Computed values

At the PET-OMAD-S (machine-learned potential) level, the HgZnO2 (11-20) surface (P3m1, no. 156) (5.1 Å thick film) shows a surface formation energy of 0.46 J m-2.
At the GGA-PBE level, the marcasite FeTe2 (001) surface (Pnnm, no. 58) (7.8 Å thick film) (remark: doubtful) shows a density of states within about 0.2 eV of the Fermi energy of 0.912 states/eV per atom.
When MgZn3O4 (alloy, P63mc) is measured, the band gap is 3.83 eV (film, optical absorption). At the HSE06@PBE level, the MgZn3O4 (010) surface (Cm, no. 8) (6.5 Å thick film) shows a calculated band gap E_g of 3.56 eV.
According to LDA, a sheet of HfTaTe4 (P2/m) (1 layer) (remark: doubtful: it includes the strain energy of another functional's geometry) has a heat of formation of -0.47 eV per atom.
According to GGA-PBEsol, the CoNiSi4 (11-20) surface (R-3m, no. 166) (5.7 Å thick film) has a density of states within about 0.2 eV of the Fermi energy of 0.581 states/eV per atom.
At the PBE+D3(BJ) level, a nanosheet of MoSTe (R3m, no. 160) (1-layer) (remark: doubtful) shows a conduction band minimum below the vacuum level of 4.74 eV.
According to LDA, the HfZrAs4 (100) surface (Pmn2_1, no. 31) (3.6 Å thick film) has an average nearest-neighbour interatomic distance of 2.538 Å, a slab thickness d between the centres of the outermost atoms of 2.458 Å and a shortest interatomic distance of 2.469 Å.
According to LDA, Bi_Te (next to 1 Cd and 3 Hg) in Cd2HgSTe2 (P3m1, no. 156) (substitution level 1/8) (remark: doubtful: the moment doesn't fit the electron count, so bands are partly filled on this k-mesh) has a total magnetic moment per cell of 0.640 μB and a maximum local spin moment of 0.205 μB.
According to SevenNet-l3i5 (machine-learned potential), SnGeSi4O12 (C2, no. 5) has a VRH shear modulus G of 28.33 GPa, an isotropic Young's modulus in the Voigt–Reuss–Hill (VRH) scheme of 66.17 GPa, a frequency of the highest optical mode at Γ in the computed cell of 1081 cm-1, a ΔH_mix relative to GeSi2O6 (C2) and SnSi2O6 (C2) of 4.398 meV atom⁻¹, a Hill-averaged Poisson ratio of 0.168 and a longitudinal wave speed c_L in a polycrystal of 4.693 km s⁻¹.
According to GGA-PBEsol, Ga substituting for Hf in Mg2GeHfO6 (R3) (1 in 4) has a substitution energy of 6.62 eV.
According to vdW-DF-C09, Hf2ZrS4TeSe (Cm, no. 8) has a heat of formation of -1.60 eV per atom.
According to GGA-PBE, In2ScGaAl4O12 (P1) has a conduction-band effective mass of 0.35 m0.